Simulation summary

We ran r2SCAN+rVV10 on Pb$_2$NbS$_5$Se (P3m1) and found that its atomic volume is 23 Å³/atom.
When Fe5Mn6Ge (Immm) is calculated with DFT (r2SCAN), the atomic volume is 13 Å³/atom.
We ran DFT (r2SCAN) on Al3B3Sb4As2 (P3m1) (-2.4% biaxial strain in the (0001) plane) and found that its atomic volume is 21 Å³/atom.
When VCoGe (P4/nmm) is calculated with DFT (PBEsol), the atomic volume is 14 Å³/atom.
We ran DFT (PBEsol) on Pd20AgAu3 (I4/mmm) (+1.6% uniaxial strain along [110]) and found that its atomic volume is 15 Å³/atom.
When LaPdSn4 (Cmcm) is calculated with DFT (r2SCAN), the atomic volume is 26 Å³/atom.
We ran HSE06+D3(BJ) on C$_4$N$_5$S$_3$ (P$\bar{1}$) (+2% axial strain in the [010] direction) and found that its atomic volume is 14 Å³/atom. Experiment gives unstrained C4N5S3 (P-1) a volume of 13.91 Å³/atom (293 K, diffraction).
We ran MACE-MPA-0 (machine-learned potential) on TaFeLaBaO$_6$ (I$\bar{4}$) and found that its atomic volume is 14 Å³/atom.
When Li$_4$BaSb$_2$ (R$\bar{3}$m) is calculated with DFT (r2SCAN), the atomic volume is 25 Å³/atom.
We ran DFT (r2SCAN) on Al$_3$SbAs$_2$ (P$\bar{3}$m1) and found that its atomic volume is 20 Å³/atom.
We ran DFT (PBEsol) on Hf3Rh (Pm-3n) and found that its atomic volume is 19 Å³/atom.
We ran DFT (r2SCAN) on In$_2$Ni$_2$Au$_7$ (C2/m) and found that its atomic volume is 18 Å³/atom.